Computed values

Experimentally, FePt (P4/mmm) has a net moment of 1.7 μB/atom. We ran PW91 on L10 iron platinum in P4/mmm and found that its total magnetic moment per atom is 1.6 Bohr magnetons per atom.
We ran GGA-PBE on ZrTiSiGe in Pmmm and found that its computed bandgap energy is 0.0 eV.
When Hf3Ni2Si3 (Cmcm) is measured, the volume is 15.35 Å³/atom (diffraction). We ran PET-OMat-S (machine-learned potential) on Hf3Ni2Si3 in Cmcm and found that its atomic volume is 15 Å^3/atom.
We ran PBE+D3(BJ) on GeSSe in P3m1 and found that its enthalpy of formation is -0.2 eV atom⁻¹.
When LaYGa2O6 in P4/mmm (at 6 GPa) is calculated with rSCAN, the conduction-band effective mass is 0.56 m₀.
When InGaAl2N4 in P1 is calculated with GGA-PBE, the atomic volume is 12 Å^3/atom.
As measured, unstrained Na3ScF6 (P21/c) has a volume of 13.20 Å³/atom (diffraction). We ran GGA-PBEsol on cryolite-type sodium hexafluoroscandate (ε_biax = -2% in the (001) plane) and found that its atomic volume is 13 Å^3/atom.
Measurements on unstrained Sn2OF2 (C2/m) find a volume of 18.87 Å³/atom (diffraction). We ran LDA on Sn2OF2 in C2/m (+1% biaxial strain in the (001) plane) and found that its atomic volume is 17 Å^3/atom.